First-principles data

[PBEsol] CaSrPt2O6 (P-6m2): formation energy = -1.49 eV/atom
[TPSS] Sn3Si5C4Ge4 (Pm) (remark: doubtful: it includes the strain energy of another functional's geometry): formation energy = 0.31 eV/atom
[PET-MAD-S 1.6 (machine-learned potential)] Mg2ZnN2 (I4/mmm): formation energy = -0.66 eV/atom
[r²SCAN] LiPdGa2 (Fm-3m): formation energy = -0.53 eV/atom
[LDA] CoNiGe2 (Pmc21): formation energy = -0.38 eV/atom
[PET-OMat-S (machine-learned potential)] wurtzite indium nitride (P63mc): formation energy = 0.03 eV/atom [expt.: formation enthalpy = -4.6 kcal/mol (wurtzite, 298 K)]
[LAK] CsCl-type ScAg: formation energy = -0.13 eV/atom [expt.: formation enthalpy = -52.5 kJ/mol, or -0.272 eV/atom]
[MACE-MPA-0 (machine-learned potential)] Mg2CuZnO4 (Amm2): formation energy = -1.87 eV/atom
[PET-OMAD-S (machine-learned potential)] PtTe (R-3m) (remark: doubtful: it includes the strain energy of another functional's geometry): formation energy = -0.29 eV/atom
[PBE] Au5Ni3Sn8 (P-3m1): formation energy = -0.14 eV/atom
[r²SCAN] Sr3Zr2SnO9 (P4/mmm): formation energy = -3.23 eV/atom
[r²SCAN] RuNi3Si4 (R3): formation energy = -0.50 eV/atom
[LDA] Mo2S2SeTe (P3m1): formation energy = -0.74 eV/atom
[LDA] SrMnPbBi (I4/mmm) (remark: not the ground state): formation energy = -0.08 eV/atom
[revPBE] MoP (molybdenum phosphide) (P-6m2): formation energy = -0.66 eV/atom
[PBE] Pb2TiNbO6 (P4/mmm) (remark: doubtful: it includes the strain energy of another functional's geometry): formation energy = -2.15 eV/atom
[PET-OMat-S (machine-learned potential)] SiGe7 (P3m1): formation energy = 0.01 eV/atom
[PBE] CoAl (cobalt aluminide) (R-3m): formation energy = -0.25 eV/atom [expt.: CoAl (ξ): formation enthalpy = -110 kJ/mol]
[vdW-DF2] LuGaO3 (P63/mmc): formation energy = -2.88 eV/atom
[PBEsol] TaNbC (P2/m) (remark: doubtful: it includes the strain energy of another functional's geometry): formation energy = -0.60 eV/atom
[PW91] GeBi2Te4 (I-4m2) (remark: doubtful: it includes the strain energy of another functional's geometry): formation energy = -0.05 eV/atom [expt.: GeBi2Te4 (R-3m): formation enthalpy = -149.8 kJ/mol (powder, 298 K, EMF of concentration cells)]
[PET-OMAD-S (machine-learned potential)] Ge4SnSeTe4 (R3m): formation energy = -0.17 eV/atom
[SevenNet-l3i5 (machine-learned potential)] TiSiO4 (titanium orthosilicate) (P21/c): formation energy = -2.75 eV/atom
[PET-OMAD-S (machine-learned potential)] Ca2GaPb (Amm2): formation energy = -0.52 eV/atom